1. zinc-blende ZnS (F-43m), (110) surface, 11.4 Å film: DFT (LDA) valence band maximum below the vacuum level 6.25 eV; vs expt.: ionisation energy = 7.5 eV ((110) face, photoemission)
2. 4H-SnS2 (P6_3mc), isolated sheet, 3-layer: DFT (LDA) valence band maximum below the vacuum level 6.86 eV; vs expt.: SnS2 (P-3m1): ionisation energy = 6.54 eV
3. SnZrS4 (P2/m), isolated sheet, number of layers: 1: rev-vdW-DF2 valence band maximum below the vacuum level 6.72 eV
4. beta-Y2Si2O7, (1 1 0) face, 5.4 Å slab: DFT-PBEsol valence band maximum below the vacuum level 6.12 eV
5. GaAlO3 (R-3), (0001) face, 17.7 Å slab: HSE06@PBE valence band maximum below the vacuum level 7.94 eV
6. ordered Sn0.5Ge0.5N (Ima2), (0 1 0) face, 3.8 Å slab: HSE06+D3(BJ) valence band maximum below the vacuum level 5.43 eV
7. wurtzite GaP (P63mc), (10-10) surface, 10.1 Å film: DFT-r2SCAN valence band maximum below the vacuum level 5.53 eV; vs expt.: GaP (F-43m): ionisation energy = 6.01 eV
8. chalcopyrite GaAgS2, (1 1 0) face, 8.2 Å slab: HSE06@PBE valence band maximum below the vacuum level 6.81 eV
9. PbTe (P6_3/mmc), (0 1 0) face, 7.7 Å slab: DFT-HSE06 valence band maximum below the vacuum level 5.12 eV; vs expt.: PbTe (Fm-3m): ionisation energy = 5 eV (sum of gap and electron affinity)
10. BiSc3Se2S4, sheet: DFT (LDA) (remark: doubtful) valence band maximum below the vacuum level 6.96 eV
11. Bi2O2Se (I4/mmm), (1 0 1) face, 7.4 Å slab: HSE06@PBE valence band maximum below the vacuum level 5.35 eV; vs expt.: Bi2O2Se (I4/mmm): ionisation energy = 5.1 eV (n-type, valence band level)
12. β-GaS (P63/mmc), sheet, 2 layers: rev-vdW-DF2 valence band maximum below the vacuum level 6.14 eV; vs expt.: GaS (P63/mmc): ionisation energy = 6.5 eV (ultraviolet photoemission in ultrahigh vacuum)
13. BiSb3S3Te3, sheet: DFT-r2SCAN (remark: doubtful) valence band maximum below the vacuum level 5.53 eV
14. rhombohedral MoS2, isolated sheet, 5-layer: PBE+D3(BJ) (remark: doubtful) valence band maximum below the vacuum level 5.00 eV; vs expt.: MoS2 (2H monolayer, P63/mmc): ionisation energy = 6.02 eV (monolayer, UPS)
15. Bi5SbSeTe8, neutral Se on the Te site (site 3 of 8) in a sheet, 30 atoms per supercell: r2SCAN+D4 valence band maximum below the vacuum level 5.46 eV
16. Zn2HgTe3 (P3m1), (11-20) face, 6.6 Å slab: DFT (LDA) valence band maximum below the vacuum level 5.26 eV
17. Ge, (1 1 0) face, 8.0-Å-thick slab passivated with hydrogen: rSCAN valence band maximum below the vacuum level 4.65 eV
18. Ga6TeS2Se3, isolated sheet: DFT-r2SCAN (remark: doubtful) valence band maximum below the vacuum level 5.96 eV
19. LiBr, thin film exposing the (001) face, around 14 angstroms thick, outermost lithium swapped out for silver: PBE+D3(BJ) valence band maximum below the vacuum level 4.85 eV
20. ordered In0.5Ga0.5N (Pmc2_1), (0 1 0) face, 11.7 Å slab: DFT-PBE valence band maximum below the vacuum level 4.91 eV
21. ordered AlP0.6As0.4 (Imm2), (0 1 0) face, 9.8 Å slab: RPBE valence band maximum below the vacuum level 5.54 eV
22. Cu2GeSe3 (Cc), (0 1 0) face, 11.9 Å slab: PBEsol+D3(BJ) valence band maximum below the vacuum level 4.82 eV
23. SnMgN2 (P3m1), (11-20) face, 5.2 Å slab: vdW-DF2 valence band maximum below the vacuum level 5.25 eV
24. BiNaO2 (C2/c), (0 0 1) face, 7.2 Å slab: HSE06@PBE valence band maximum below the vacuum level 5.10 eV
25. thenardite-type Ag2SO4, (0 0 1) face, 15.3 Å slab: DFT (LDA) valence band maximum below the vacuum level 6.31 eV
26. reidite (ZrSiO4), (0 0 1) face, 5.2 Å slab: DFT-PBEsol valence band maximum below the vacuum level 7.42 eV
27. Pb4GeSeTe4 (R3m), (11-20) face, 4.4 Å slab: DFT-PBE valence band maximum below the vacuum level 4.64 eV
28. SnSSe (Pmn2_1), isolated sheet, 2-layer: DFT-HSE06 valence band maximum below the vacuum level 6.66 eV
29. GaCuO2 (Pna2_1), (1 0 0) face, 10.7 Å slab: DFT-r2SCAN valence band maximum below the vacuum level 5.09 eV
30. Sr2SeS (P4/mmm), (110) surface, 9.3 Å film: DFT (LDA) valence band maximum below the vacuum level 4.32 eV
31. Ga6Se5S, As substituting for Se (site 5 of 5) in a sheet, 1 in 15: PBE+D3(BJ) (remark: doubtful) valence band maximum below the vacuum level 5.30 eV
32. SnS (Pnma), (010) surface, 8.0 Å film: HSE06@PBE valence band maximum below the vacuum level 5.49 eV; vs expt.: SnS (Pnma): ionisation energy = 4.71 eV (single crystal, 300 K, XPS)